Calculated properties

Q: What does DFT-r2SCAN give for WN (space group Pm-3m)?
A: The mean atomic volume is 12 A^3/atom.
Experiment gives WN (P-6m2) a volume of 10.23 Å³/atom (diffraction).

Task: estimate the HSE12 result for Cd2SSe (space group P-4m2).
Answer: mean atomic volume 27 A^3/atom

Task: estimate the OFR2 result for MgAgCuIn (space group F-43m).
Answer: mean atomic volume 17 A^3/atom

Task: estimate the r2SCAN+D3(BJ)-ATM result for ZnBiI (space group Cmcm) (+0.8% uniaxial strain along [001]).
Answer: mean atomic volume 36 A^3/atom

Q: What does SevenNet-0+D3(BJ) (machine-learned potential) give for Cs₂Cd₂SSe₂ (space group C2/m) (-2% biaxial strain in the (100) plane)?
A: The mean atomic volume is 33 A^3/atom.

Task: estimate the DFT-PBEsol result for Ca2AgO6I (space group R3).
Answer: mean atomic volume 14 A^3/atom

Task: estimate the PET-OMat-S+D3(BJ) (machine-learned potential) result for Ba2STe (space group P4/mmm).
Answer: mean atomic volume 38 A^3/atom

Task: estimate the DFT-PBEsol result for Ta3NbV4Al4 (space group Pmm2).
Answer: mean atomic volume 15 A^3/atom

Q: What does r2SCAN+D3(BJ) give for Zr₂SSeTe₂ (space group P3m1) (+1.6% uniaxial strain along [11-20])?
A: The mean atomic volume is 27 A^3/atom.

Q: What does MS2 give for Cu3Au-type VIr₃?
A: The mean atomic volume is 14 A^3/atom.
In the lab, it shows a volume of 13.85 Å³/atom (diffraction).

Q: What does BEEF-vdW give for HfNbTiN₃ (space group P312)?
A: The mean atomic volume is 11 A^3/atom.

Task: estimate the DFT-r2SCAN result for CdSiN₂ (space group I4̄2d).
Answer: mean atomic volume 12 A^3/atom